Computed values

compound & symmetry & case & theory & remark & result & measured \\
\hline
BaCaTi$_2$O$_6$ & Fm$\bar{3}$m & under biaxial strain of +1.5% in the (111) plane & r2SCAN meta-GGA & doubtful: the result may have an error that comes from the set-up or the analysis & hole mass (harmonic mean over directions) 1.234 m_e & - \\
Sc$_2$YAlO$_6$ & R3 & - & DFT (PBE) & doubtful & mean electron effective mass 2.95 m_e & - \\
Ga2NP & P3m1 & on the lattice of Al2NP & DFT (PBEsol) & without LO-TO splitting & highest zone-center phonon frequency 584 cm-1 & - \\
Li$_4$Fe$_4$PAs$_3$ & Amm2 & - & DFT (PBEsol) & - & density of states within about 0.4 eV of the Fermi level 0.570 states/eV per atom; spin polarisation near the Fermi level -21.47 %; largest spin moment on one atom 0.473 μB & - \\
Mo2S3Se & - & sheet & DFT (PBEsol) & - & lattice constant a 3.172 Å; lattice constant b 5.488 Å; mean distance to the nearest neighbour 2.409 Å; height between the outermost atoms 3.272 Å & - \\
MgNb$_2$O$_6$ & P2$_1$/c & - & DFT (PBEsol) & - & volume 11.3 Å³/atom & MgNb2O6 (Pbcn): volume 11.31 Å³/atom (diffraction) \\
ordered Zr$_{0.5}$Ti$_{0.5}$Mn$_2$ & P$\bar{3}$m1 & - & DFT (PBE) & - & net magnetic moment 0.34 μB/atom & - \\
GeS$_2$ & - & 2D sheet, in-plane strain: +0.8%, biaxial & DFT (PBE) & - & ionization energy 5.75 eV & - \\